compound & symmetry & system & method & remark & result & observed \\
\hline
Ag2CeAs2 & P-3m1 & -1.5% biaxial strain in the (10-10) plane & LDA & - & computed band gap 0.37 eV & - \\
alpha-silicon nitride & - & (0001) plane strained biaxially by +1% & PET-OMat-S (machine-learned potential) & - & mean atomic volume 10.8 Å³ per atom & unstrained Si3N4 (P31c): volume 10.49 Å³/atom (diffraction) \\
Pb$_2$BiTaO$_6$ & R$\bar{3}$, rhombohedral & - & MACE-MPA-0 (machine-learned potential) & - & compression modulus 101 GPa & - \\
moissanite-6H (silicon carbide) & - & (0001) plane strained biaxially by +1.6% & mBJ & - & conduction-band effective mass 0.49 m₀ & unstrained SiC (6H, P63mc): electron mass 0.69 m_e \\
SnSi$_2$C$_3$ & P3m1, trigonal & (0001) plane strained biaxially by -2% & GGA-PBE & - & lattice parameter along the a axis 3.191 Å; unit-cell parameter c 8.363 Å; crystal density 4.748 g/cc; avg. NN distance r$_{NN}$ 1.824 Å; shortest Si nearest-neighbour distance 1.832 Å; distance from silicon to the furthest atom in its first coordination sphere 1.958 Å & - \\
In3GaSe3S & P3m1 & at 1 GPa & LDA & - & mean atomic volume 25.6 Å³ per atom & - \\
Ga$_6$AlP$_2$As$_5$ & R3m, rhombohedral & ε_[0001] = -2%, uniaxial & r²SCAN & - & average Poisson strain 0.379 % & - \\
Cr$_3$Mn$_3$Ir$_2$ & P$\bar{6}$m2, hexagonal & - & GGA-PBEsol & - & density of states within about 0.2 eV of the Fermi energy 1.191 states/eV per atom & - \\
IrRh$_2$Co$_9$ & P$\bar{6}$2m, hexagonal & (0001) plane strained biaxially by +0.75% & GGA-PBE & - & total magnetic moment per atom 1.42 μB/atom & - \\
Ti$_2$CN & Cmmm, orthorhombic & sheared by +2.4% between the [001] and [100] axes & r²SCAN & - & density of states within about 0.4 eV of the Fermi energy 0.307 states/eV per atom; E$_{strained}$ − E$_{unstrained}$ 3.606 meV per atom; σ$_{shear}$ 4.947 GPa & - \\
ScTaSbP & P$\bar{6}$m2, hexagonal & P$\bar{6}$m2 atomic arrangement with 35% mixed pairs & GGA-PBEsol & - & mean atomic volume 19.3 Å³ per atom & - \\
Co$_2$Ga & Cmmm, orthorhombic & - & GGA-PBEsol & - & total magnetic moment per atom 0.00 μB/atom & - \\
TiNb$_5$N$_6$ & R32, rhombohedral & - & PET-MAD-S 1.6 (machine-learned potential) & - & polycrystalline shear modulus in the Voigt-Reuss-Hill approximation 189.2 GPa; aggregate Young's modulus Y (VRH) 448.3 GPa; C$_{11}$ 489.5 GPa; C$_{12}$ 152.0 GPa; C$_{13}$ 64.82 GPa; C$_{33}$ 588.7 GPa & - \\
BaCaSn2O6 & P4/mmm & - & LAK & doubtful: it includes the strain energy of another functional's geometry & formation energy from the elements -2.48 eV atom⁻¹ & - \\
cubic perovskite lead titanate & - & relaxed from Pm-3m & GGA-PBE & - & mean atomic volume 12.5 Å³ per atom & PbTiO3 (P4mm): volume 12.68 Å³/atom (298 K, diffraction) \\
BaSrRuO4 & I4mm & -4.5% biaxial strain in the (001) plane & GGA-PBEsol & - & mean atomic volume 13.2 Å³ per atom & - \\